[DFT-r2SCAN] rhombohedral Os2NiO6 [R-3m]: largest spin moment on one atom = 1.530 μB
[DFT-r2SCAN] orthorhombic RbNiVF6 [Imma]: net moment = 0.0 μB per atom
[PET-MAD-S 1.6 (machine-learned potential)] YInSiMoS8 [I-4m2]: volume = 24 Å³ per atom
[DFT-PBE] cubic cobalt(II,III) oxide [Fd-3m], at 1.5 GPa: largest spin moment on one atom = 2.279 μB [experimental value: Co3O4 (spinel, Fd-3m) at ambient pressure: ordered moment 3.4 μB (for Co, neutron diffraction)]
[PET-OMAD-S+D3(BJ) (machine-learned potential)] tetragonal silver(II) oxide [I41/a], -1.5% biaxial strain in the (100) plane: volume = 13 Å³ per atom [experimental value: unstrained AgO (I41/a): volume 13.31 Å³/atom (diffraction)]
[PW91] tetragonal Tl2SnPbI6 [P4/mmm]: mean electron mass = 0.09 electron masses
[DFT-PBEsol] MgOsO3 [R-3] (remark: doubtful): lattice constant a = 4.838 Å
[EAM (force field)] cubic CoAl3 [Pm-3m], +2.4% uniaxial strain along [111], other dimensions held: lowest optical phonon at the zone centre (negative if imaginary) = -61.30 cm⁻¹
[revTPSS] rhombohedral LaFe3B4O12 [R32] (remark: not the ground state; doubtful): hole mass (harmonic mean over directions) = 2.794 m_e
[DFT-r2SCAN] Y2HfGeO7 [Cm]: volume = 12 Å³ per atom
[MEAM (force field)] trigonal iron palladium [P3m1]: elastic constant C44 = 32.14 GPa, Poisson's ratio (Hill average) = 0.376, longitudinal speed of sound in a polycrystal = 4.863 km/s, transverse speed of sound in a polycrystal = 2.168 km/s, elastic Debye temperature = 305.7 K
[GW (G0W0@PBE)] CaMgTe2 [P3m1], +2.4% biaxial strain in the (0001) plane: computed band gap = 3.3 eV
[DFT-PBE] orthorhombic Zn3Al2Ge3N8 [Cmm2], +2.25% biaxial strain in the (001) plane, other dimensions held: density of states within about 0.4 eV of the Fermi level = 0.027 states/eV per atom
[DFT-PBE] LiNbO3-type magnesium metasilicate, +2.4% biaxial strain in the (0001) plane (remark: without LO-TO splitting): top optical phonon = 773 cm⁻¹ [experimental value: unstrained MgSiO3 (R-3): highest zone-centre phonon 802 cm⁻¹ (powder, 293 K, Raman spectroscopy)]
[DFT-PBEsol] SrBiSe2F, sheet, on the lattice of SrBiS2F: hole mass (harmonic mean over directions) = 0.139 m_e
[GLLB-SC] trigonal MgZnO2 [P3m1], +1.2% biaxial strain in the (0001) plane: computed band gap = 3.8 eV [experimental value: Mg0.5Zn0.5O (alloy): band gap 4.5 eV (film, metastable solid solution)]
[DFT-PBE] rutile MoO2 [P42/mnm]: lattice constant a = 4.668 Å, lattice constant c = 3.196 Å, density = 6.100 g/cm³, mean distance to the nearest neighbour = 2.013 Å, shortest distance from Mo to its first shell of neighbours = 2.013 Å, longest distance from Mo to its first shell of neighbours = 2.053 Å [experimental value: a = 4.847, c = 2.814 Å (diffraction); MoO2 (rutile-type): density 6.47 g/cm³]
[DFT (LDA)] tetragonal CdN2 [I4/mmm]: volume = 32 Å³ per atom
[LAK] monoclinic Ti3MoSi8 [P2/m]: density of states within about 0.4 eV of the Fermi level = 0.497 states/eV per atom
[DFT-PBE] rutile titanium dioxide, +1.5% biaxial strain in the (001) plane, other dimensions held (remark: doubtful): mean electron mass = 0.85 electron masses [experimental value: unstrained TiO2 (anatase, I41/amd): electron mass 1 m_e (approximate)]
[PET-OMat-S (machine-learned potential)] trigonal Mo3RuPt2Si3 [P3m1] (remark: without LO-TO splitting): top optical phonon = 330 cm⁻¹
[DFT (LDA)] cubic Mg3ZnO4 [Pm-3m], at 20 GPa (remark: without LO-TO splitting): top optical phonon = 609 cm⁻¹
[DFT-HSE06] trigonal Sn4PtS10 [P-3m1]: computed smallest direct gap = 2.200 eV
[DFT (LDA)] trigonal HgZnS2 [P3m1], -2.4% biaxial strain in the (0001) plane: lowest optical phonon at the zone centre (negative if imaginary) = 33.31 cm⁻¹